Simulation summary

Formula  Space group  System  Method  Result  lab value
Rh2BeH2  I4/mmm  -  DFT-r2SCAN  frequency of the softest optical mode at the Brillouin-zone center 82 cm^-1; highest Γ-point phonon frequency without LO–TO splitting 817 cm^-1  -
La2ScBi3Te2  I4/mmm, tetragonal  -  DFT-r2SCAN  mass density 7.83 g cm⁻³; energy relative to the most stable decomposition products 34 meV/atom; crystal binding energy relative to isolated atoms 4.15 eV per atom; Fermi-level density of states 0.22 per eV per atom  -
Sc3HfSe5  Cm, monoclinic  -  r2SCAN+rVV10  heat of formation -1.77 eV per atom  -
NaCdSb  F-43m  -  DFT-PBEsol  thermal pressure coefficient at room temperature (PBEsol) 2.21 MPa/K; (∂T/∂P)_S at room temperature from PBEsol 12.6 K/GPa  -
BaCO3  R3m, rhombohedral  -  DFT-r2SCAN  highest Γ-point phonon frequency without LO–TO splitting 1412 cm^-1; wavenumber of the most intense Raman band in the 120–400 cm⁻¹ region 199 cm^-1; dS/dΩ of the strongest Raman line within 120–400 cm⁻¹ 81.3 10⁻⁹ per cm and steradian; total Raman dS/dΩ (non-LO modes, 120–400 cm⁻¹) 111.0 10⁻⁹ per cm and steradian; peak area of the strongest Raman mode in the 120–400 cm⁻¹ region normalized to the area of the entire spectrum 51 %  BaCO3 (Pnma): highest zone-centre phonon = 1520 cm⁻¹ (unpolarised Raman)
Ge2ICl3  P21/m, monoclinic  -  r2SCAN+rVV10  cell volume per atom 28.3 Å^3/atom  -
Si2H2Te  P21/m, monoclinic  -  r2SCAN+rVV10  cell volume per atom 20.8 Å^3/atom  -
Rb2KAs  Fm-3m, cubic  -  DFT-HSE06  calculated energy gap 0.94 eV  -
SrZnSnSe4  I222, orthorhombic  -  r2SCAN+rVV10  cell volume per atom 27.6 Å^3/atom  -
Mn3B4  Immm, orthorhombic  -  DFT-PBE  site magnetic moment (max.) 1.66 μ_B; volume magnetization μ_0M 0.44 T; magnitude of the spin polarisation P at the Fermi energy 18 %; energy of the lowest non-ferromagnetic order relative to the ferromagnetic state -16 meV per magnetic atom  ordered moment = 0.44 μB (orthorhombic, for Mn, 4.2 K, Mn II site)
Na2LiPd3  R-3m  -  DFT-r2SCAN  cell volume per atom 17.4 Å^3/atom  -
BaMgCdAs2  P3m1, trigonal  temperature: 300, bands: hse06, carriers: electrons, doping: 19  derived from HSE06 and from r2SCAN's bands fitted to HSE06's (with spin-orbit coupling)  bandgap calculated with spin–orbit coupling (SOC) 1.17 eV  -
CaYCdTl  F-43m  -  DFT-PBEsol  line resistivity at 8 nm linewidth and 300 K (square cross-section) 37.2 uOhm cm  -
Y2BeGe2  P4/mbm, tetragonal  -  DFT-r2SCAN  cell volume per atom 20.2 Å^3/atom  -
KBiO2  C2/c, monoclinic  -  r2SCAN+rVV10  calculated direct gap E_g^dir 2.02 eV  -
Mg2ZnF6  P321, trigonal  temperature: 300  Boltzmann equation in PET-MAD, on a structure that the potential relaxed and DFT didn't  average lattice thermal conductivity at room temperature from the Boltzmann transport equation with a machine-learned potential 5.25 W/(m K); phonon thermal conductivity in the direction of highest conductivity at room temperature from Boltzmann transport calculations with an ML potential 5.27 W/(m K); smallest principal value of the MLIP-based BTE lattice thermal conductivity tensor at room temperature 5.19 W/(m K); max-to-min anisotropy ratio of the phonon thermal conductivity at room temperature from BTE calculations with a machine-learned force field 1.02; Tr(κ_L)/3 of the isotope-pure crystal at room temperature from the phonon Boltzmann equation with an ML interatomic potential 5.32 W/(m K); mean frequency-normalised phonon linewidth at room temperature from MLIP-based Boltzmann transport 1.8 %  -
CeThO4  I41/amd, tetragonal  -  DFT-r2SCAN  mass density 8.60 g cm⁻³; energy relative to the most stable decomposition products 8 meV/atom; crystal binding energy relative to isolated atoms 7.49 eV per atom  -
Ti3C2O  P63/mmc, hexagonal  -  DFT-r2SCAN  cell volume per atom 10.1 Å^3/atom  -
KAuS5  Ibam, orthorhombic  -  r2SCAN+rVV10  net spin moment 0.00 Bohr magnetons per atom  -
LaBiOSe2  P4/nmm, tetragonal  -  DFT-r2SCAN  heat of formation -1.92 eV per atom  -
GaGeSe  P-3m1, trigonal  -  r2SCAN+rVV10  heat of formation -0.44 eV per atom  -
NiHfS2  R3m, rhombohedral  -  r2SCAN+rVV10  cell volume per atom 17.7 Å^3/atom  -
antiperovskite Y3AlC  -  -  r2SCAN+rVV10  cell volume per atom 23.2 Å^3/atom  -
LuRu  Pm-3m, cubic  -  DFT-r2SCAN  mass density 12.61 g cm⁻³; energy relative to the most stable decomposition products -3 meV/atom; crystal binding energy relative to isolated atoms 5.76 eV per atom; Fermi-level density of states 0.79 per eV per atom  -